Simulation summary

monoclinic YO(OH)
functional: r²SCAN
cell volume per atom: 11.0 Å³ per atom

Nb$_{3}$B$_{3}$C (Cmcm)
functional: r2SCAN+rVV10
cell volume per atom: 10.4 Å³ per atom
lab value: volume = 10.47 Å³/atom (diffraction)

SrVTeO6 (P312)
functional: r²SCAN
cell volume per atom: 13.7 Å³ per atom

RbScF$_{4}$ (Cmcm)
functional: r2SCAN+rVV10
cell volume per atom: 17.4 Å³ per atom

Pt$_{3}$Ag$_{5}$ (R-3m)
functional: r²SCAN
cell volume per atom: 16.3 Å³ per atom

PbSnTe2 (R-3m)
functional: r2SCAN+rVV10
cell volume per atom: 33.0 Å³ per atom

LiPtGe (Pnma)
functional: GGA-PBEsol
cell volume per atom: 15.9 Å³ per atom

B$_{4}$C (Cm)
functional: r²SCAN
cell volume per atom: 7.2 Å³ per atom